{"formula": "MgAl3B8", "sg": "Pmmm", "case": "(001) in-plane biaxial strain of +3.6%", "xc": "PBEsol", "computed band gap Eg [eV]": 0.00}
{"formula": "ordered MoS0.5Se1.5", "case": "two-dimensional structure, uniaxial strain of +1% parallel to the shortest primitive vector", "xc": "HSE06", "computed band gap Eg [eV]": 1.96}
{"formula": "ordered Sn0.125Ge0.875O", "sg": "Cm", "xc": "LDA", "computed band gap Eg [eV]": 1.16}
{"formula": "B20 AuBe", "xc": "PBE", "computed band gap Eg [eV]": 0.00, "expt.": "band gap 0 eV (a metal, no gap)"}
{"formula": "Au2Bi", "sg": "Fd-3m", "xc": "rVV10", "computed band gap Eg [eV]": 0.00, "expt.": "band gap 0 eV (a metal, no gap)"}
{"formula": "YScB2S6", "sg": "R-3", "xc": "r2SCAN", "computed band gap Eg [eV]": 2.05}
{"formula": "MnPtGa", "sg": "P63/mmc", "xc": "PBE", "computed band gap Eg [eV]": 0.00}
{"formula": "ordered Sn0.75Ge0.25S", "sg": "Cm", "xc": "PBE0", "computed band gap Eg [eV]": 1.46, "expt.": "Sn0.75Ge0.25S (Pnma): band gap 1.27 eV (nanostructure, diffuse reflectance)"}
{"formula": "ordered Mg0.5Zn0.5O", "sg": "R3m", "case": "(0001) in-plane biaxial strain of +1.6%", "xc": "GW (G0W0@PBE)", "computed band gap Eg [eV]": 3.28, "expt.": "Mg0.5Zn0.5O (alloy): band gap 4.5 eV (film, metastable solid solution)"}
{"formula": "CdPbO2", "sg": "P4mm", "xc": "rev-vdW-DF2", "computed band gap Eg [eV]": 1.42}
{"formula": "HfZrTiSe6", "case": "two-dimensional structure, biaxially strained in plane by -0.75%", "xc": "HSE06", "remark": "doubtful: the step to a band edge, which was taken from another method's bands, may not hold here", "computed band gap Eg [eV]": 0.61}
{"formula": "HgTe", "sg": "F-43m", "xc": "PBE0", "computed band gap Eg [eV]": 0.00, "expt.": "band gap 0.0 eV (zincblende, 298 K, zero-gap, direct)"}
{"formula": "double perovskite ScPb2SbO6", "xc": "PBE", "computed band gap Eg [eV]": 2.68}
{"formula": "RuCoPtAg", "sg": "Pmmm", "xc": "LDA (VWN)", "computed band gap Eg [eV]": 0.00}
{"formula": "rocksalt InN", "sg": "Fm-3m", "xc": "r2SCAN", "computed band gap Eg [eV]": 0.42, "expt.": "InN (P63mc): band gap 0.67 eV"}
{"formula": "4H-Ge", "case": "(0001) in-plane biaxial strain of -1.5%", "xc": "rSCAN", "computed band gap Eg [eV]": 0.36}
{"formula": "NiSn", "sg": "Pnma", "xc": "r2SCAN+rVV10", "computed band gap Eg [eV]": 0.00}
{"formula": "YScIn2N4", "sg": "Pmm2", "xc": "mBJ", "computed band gap Eg [eV]": 2.25}
{"formula": "HgZn3Se2Te2", "sg": "Pmm2", "case": "+1% biaxial strain parallel to (001), zero out-of-plane strain", "xc": "HSE06@PBE", "computed band gap Eg [eV]": 1.04}
{"formula": "TaNb3VN5", "sg": "Cm", "case": "(001) in-plane biaxial strain of -1.2%", "xc": "r2SCAN", "computed band gap Eg [eV]": 0.00}
{"formula": "BaSrTi2O6", "sg": "Fm-3m", "xc": "HSE06", "computed band gap Eg [eV]": 3.25, "expt.": "Ba0.5Sr0.5TiO3 (alloy, Pm-3m): optical gap 3.2 eV (film, spin-coated at 8000 rpm on Si(100), annealed 850 C, reflectance Tauc plot)"}
{"formula": "SbTaF8", "sg": "P2/m", "xc": "PBE0@PBE", "computed band gap Eg [eV]": 4.65}
{"formula": "LiAgS2", "sg": "Pnnm", "case": "uniaxial strain ε = +1.5% along [001]", "xc": "PBE0", "computed band gap Eg [eV]": 1.61}
{"formula": "Sr3Ti2PbO9", "sg": "P4/mmm", "xc": "HSE06", "computed band gap Eg [eV]": 1.58}